Cs2AgBiBr6 double perovskite by r2SCAN+rVV10 -> isotropic shear modulus 11.0 GPa, isotropic Young's modulus 29.1 GPa, isotropic Poisson's ratio 0.325, elastic constant C11 49.1 GPa, elastic constant C12 17.2 GPa, elastic constant C13 17.2 GPa [observed: Young's modulus 22.6 GPa, C11 40.2 GPa (single crystal, 293 K, Brillouin light scattering), C12 17.63 GPa (single crystal, inelastic X-ray scattering)]
GdAgGe (No. 189) by hybrid DFT (HSE06) -> energy of formation -0.69 eV per atom
CsErZnSe3 (Cmcm) by revPBE+D3 -> lattice constant a 4.068 Å, lattice constant b 15.890 Å, lattice constant c 10.743 Å [observed: a = 4.117, b = 15.816, c = 10.857 Å (153 K, diffraction, on the paper's own axes)]
CaSi2B2O8 (No. 62) by HSE06+D3 -> energy of formation -2.94 eV per atom
spinel CdCr2Se4 by r2SCANh -> volume 22.5 Å³ per atom [observed: volume 22.12 Å³/atom (diffraction)]
η-TiNi3 by B3LYP -> volume 11.8 Å³ per atom [observed: volume 11.67 Å³/atom (diffraction)]
Co2B (I4/mcm) by r2SCAN+D4 -> lattice constant a 4.907 Å, lattice constant c 4.246 Å [observed: a = 4.997, c = 4.213 Å (tetragonal I4/mcm, 0 K)]
TlPbI3 (No. 63) by optB88-vdW -> energy of formation -0.67 eV per atom